Q: What does r2SCAN+rVV10 give for MoH<sub>3</sub>F<sub>3</sub> [R3m, no. 160] (at 8 GPa)?
A: The calculated smallest direct gap is 3.538 eV.

Task: estimate the HSE06 hybrid DFT result for zinc-blende BeSe [F-43m, no. 216] (-3% biaxial strain in the (111) plane).
Answer: calculated smallest direct gap 5.201 eV, hole mass (harmonic mean over directions) 0.344 m_e, energy relative to the unstrained cell 20.49 meV/atom and mean in-plane stress, positive in tension -6.666 GPa
When unstrained BeSe (zincblende, F-43m) is measured, the smallest direct gap is 5.5 eV (direct gap at zone centre).

Q: What does HSE06+D3(BJ) give for C<sub>30</sub>H<sub>10</sub>F<sub>6</sub>N<sub>2</sub>O<sub>4</sub>S<sub>2</sub> [P2<sub>1</sub>/c, no. 14]?
A: The calculated smallest direct gap is 1.593 eV.

Q: What does optB88-vdW+U give for SrMg2V2O8 [R3m]?
A: The calculated smallest direct gap is 3.365 eV.

Task: estimate the MVS result for C<sub>6</sub>H<sub>8</sub>S<sub>4</sub> [P1, no. 1] (at 4 GPa).
Answer: calculated smallest direct gap 2.278 eV

Q: What does HSE06 hybrid DFT give for Cs3NaSe4 [Immm] (on the lattice of Cs3NaTe4)?
A: The calculated smallest direct gap is 1.826 eV.

Q: What does r2SCAN+D3(BJ) give for C<sub>9</sub>H<sub>5</sub>N [P-1, no. 2] (at 4 GPa)?
A: The calculated smallest direct gap is 2.994 eV.

Q: What does optB88-vdW give for HfS3 [Cmcm]?
A: The calculated smallest direct gap is 0.950 eV.
Measurements on HfS3 (monoclinic ZrSe3-type, P21/m) find a smallest direct gap of 2.3 eV (nanostructure, UV-vis-NIR absorption).